With DFT-LDA, we obtain for zinc-blende ZnO an atomic volume of 11.5 Å^3/atom. Experiment gives ZnO (P63mc) a volume of 11.90 Å³/atom (298 K, diffraction). With GGA-PBEsol, we obtain for Ta$_{3}$Al$_{3}$N$_{8}$ [Pm, No. 6] ((001)-plane biaxial strain: -0.75%) an E(ε) − E(0) of 1.110 meV atom⁻¹ and an average of the two in-plane principal stresses (tension taken as positive) of -1.704 GPa. With DFT-LDA, we obtain for Mg2PbSbBr3 [P4/mmm] (at 0.5 GPa) a ΔV/V$_{0}$ of -1.204 %. With GGA-PBE, we obtain for Pb2SeTe [R-3m] a theoretical minimum direct energy gap of 0.642 eV. Experiment gives PbSe0.5Te0.5 (alloy, Fm-3m) a band gap of 0.3 eV (300 K, optical gap). Calculations on Mg$_{2}$Y [P6/mmm, No. 191] with GGA-PBEsol yield a density ρ of 3.003 g/cm³, an average distance from each atom to its closest neighbor of 3.084 angstrom, a unit-cell parameter a of 5.195 angstrom, a lattice parameter c of 3.253 angstrom and a Mg-site bond length averaged over the 3 nearest neighbours of 2.999 angstrom. With HSE06@PBE, we obtain for ZnMgO$_{2}$ [P3m1, No. 156] (-1.5% [1$\bar{1}$00] uniaxial strain) a theoretical minimum direct energy gap of 3.438 eV. Experimentally, ZnMgO2 (alloy, P63mc) has a band gap of 4.5 eV (film). With RPBE, we obtain for Zr2NCl [P-6m2] (-1.2% biaxial strain in the (0001) plane) a DOS within ~0.2 eV of E$_{F}$ of 0.340 states/eV per atom and an average v$_{F}$ of 4.139 10⁵ m/s. Calculations on Mo$_{2}$VN$_{3}$ [P$\bar{6}$m2, No. 187] (cell parameters taken from TiMo$_{2}$N$_{3}$) with GGA-PBEsol yield a DOS within ~0.4 eV of E$_{F}$ of 0.514 states/eV per atom. Calculations on Pb2SnTiO6 [Amm2] (+0.5% biaxial strain in the (001) plane) with WC yield a theoretical band gap of 2.03 eV. Calculations on HfSiC$_{2}$ [R3m, No. 160] with HSE06+D3(BJ)-ATM yield a theoretical minimum direct energy gap of 2.058 eV. Calculations on GeTi$_{3}$O$_{8}$ [R3m, No. 160] ((0001)-plane biaxial strain: +2.4%) with GFN1-xTB (tight binding) (remark: doubtful) yield an electron effective mass m* of 2.25 m_0. Calculations on Mo$_{2}$S$_{3}$Te [P3m1, No. 156] with HSE06@PBE yield a theoretical band gap of 0.84 eV. Calculations on InSc$_{6}$B$_{2}$Sb [P4/mmm, No. 123] with GGA-PBEsol yield a formation energy of -0.59 eV per atom. With SevenNet-0 (machine-learned potential), we obtain for AlMoB$_{3}$ [Cm, No. 8] an atomic volume of 10.3 Å^3/atom. Calculations on Rh$_{2}$SrP$_{2}$ [I4/mmm, No. 139] with revPBE yield a DOS within ~0.2 eV of E$_{F}$ of 0.713 states/eV per atom. Calculations on SnSi$_{5}$C$_{6}$ [P31m, No. 157] with GFN1-xTB (tight binding) yield an atomic volume of 11.6 Å^3/atom. Calculations on Mg$_{3}$SbBi [P3m1, No. 156] with MACE-MPA-0 (machine-learned potential) (remark: without LO-TO splitting) yield a highest phonon wavenumber at q = 0 (without LO–TO splitting) of 220 cm^-1. With GGA-PBEsol, we obtain for Ga2Al2GeO8 [Cm] an electron effective mass m* of 0.33 m_0. With mBJ, we obtain for alpha-SnCN2H5I3 [Amm2] (-1.5% uniaxial strain along [010]) a theoretical band gap of 1.15 eV. Calculations on CuBiSe2 [P3m1] with GGA-PBE yield an atomic volume of 28.2 Å^3/atom. With GGA-PBE, we obtain for GaInPSb [P3m1, No. 156] ((0001)-plane biaxial strain: +1%) an out-of-plane strain ε$_{⊥}$ for the (0001) orientation of -0.446 %. With GGA-PBEsol, we obtain for Pt2Ni2SiGe3 [Pm] (+2% biaxial strain in the (001) plane) a maximum distance from Ni to its first-shell neighbors of 2.978 angstrom and an out-of-plane strain ε$_{⊥}$ for the (001) orientation of -2.312 %. Calculations on farringtonite Mg$_{3}$P$_{2}$O$_{8}$ [P2$_{1}$/c, No. 14] (applied [100]–[010] shear of +4.5%) with GGA-PBE yield a theoretical band gap of 5.11 eV. With rigid-ion Morse (force field), we obtain for MgCaO$_{2}$ [Fd$\bar{3}$m, No. 227] an E − E(P4/mmm ordering) of -79.86 meV atom⁻¹. Calculations on Pd [Im$\bar{3}$m, No. 229] with GGA-PBE yield a DOS within ~0.2 eV of E$_{F}$ of 1.249 states/eV per atom and an average v$_{F}$ of 4.876 10⁵ m/s. Calculations on YCoGa5 [P4/mmm] with MACE-MPA-0 (machine-learned potential) yield an atomic volume of 17.5 Å^3/atom. Calculations on cubic perovskite TiBaO$_{3}$ (+3% [111] uniaxial strain) with GW (G0W0 from PBE) yield a theoretical band gap of 2.97 eV. In experiments on unstrained TiBaO3 (Pm-3m), the band gap is 3.41 eV (thermal gap from high-temperature equilibrium conductivity (above 600 C), conductivity minimum vs PO2). Calculations on Hf$_{3}$GeO$_{8}$ [P$\bar{4}$3m, No. 215] with GGA-PBE yield a formation energy of -3.07 eV per atom. Calculations on Sn$_{2}$GeSiO$_{8}$ [Cmm2, No. 35] with GGA-PBE (remark: doubtful) yield a static k value of 16.3. With DFT-LDA, we obtain for Y$_{2}$Ge$_{2}$Te$_{5}$ [P$\bar{3}$m1, No. 164] a direction-averaged hole mass m$_{h}$ (harmonic mean) of 1.216 m_0. Calculations on Ga$_{4}$Se$_{3}$S [P3m1, No. 156] ((0001)-plane biaxial strain: -3.6%) with DFT-LDA yield an atomic volume of 21.7 Å^3/atom. With SevenNet-l3i5 (machine-learned potential), we obtain for antiperovskite AlTi$_{3}$N (+1% [110] uniaxial strain) (remark: without LO-TO splitting) a highest phonon wavenumber at q = 0 (without LO–TO splitting) of 510 cm^-1.